DFT results

InNiGd (P-62m) by r²SCAN -> magnetic moment 2.5 μB per atom
NiAcGe2(102) slab (Pmmn), non-spin-polarized by r²SCAN -> work function 3.3 eV
LuCoO3 (P21/m) by r2SCAN+U -> theoretical least direct gap 2.54 eV
SnGaAgS4(100) slab (I-4) by band alignment in G0W0 (on r2SCAN's bands) -> ionisation energy by G0W0 7.88 eV, electron affinity by G0W0 at the most stable face 5.14 eV
ε-SnAg3 by r²SCAN -> formation energy 0.0 eV per atom; vs experiment: formation enthalpy = -18.8 kJ/mol (extrapolated from measurements at 327 to 427 K, at 298 K, by electromotive force measurements)
H3C–Si–O–Si(O)–CH3 surface dimer by VASP (PBE, initial state) -> Si 2p shift of the left atom 0.43 eV, Si 2p shift of the right atom 0.53 eV
Ni3Pr2As4 (P-4m2) by r²SCAN -> volume 18 Å³ per atom
CsPO3 (Pnma) by r²SCAN -> hole self-trapping energy 1.08 eV, depth of the self-trapped hole's level 2.59 eV
AgBaSb (P63/mmc) by r2SCAN+rVV10 -> density 6.52 g/cm³, energy above competing phases -107 meV/atom, cohesive energy 3.66 eV/atom
structure with chemical formula InAs by VASP (mBJ) -> log10 of the direct electron Auger coefficient Cn -27.39 cm⁶/s, log10 of the direct hole Auger coefficient Cp -27.68 cm⁶/s, height of the lowest X or L valley 1.02 eV
CuGaO2–CuAlO2 alloy (5% CuAlO2) doped with Mg to 10^19.6 cm⁻³, grown at 650 °C, anion share 0.5, copper share 1 and a hydrogen partial pressure of 10^0 bar, with a post-growth anneal at 500 °C by our DFT code (r2SCAN) (remark: hydrogen from H2 or its compound with the anion, whichever gives it the lower chemical potential; in holes, at the solubility limit) -> log10 of the doping limit per cm³ 21.36
GaCuI4 (I-4) by HSE06+D3 -> volume 34 Å³ per atom; vs experiment: volume = 35.91 Å³/atom (diffraction)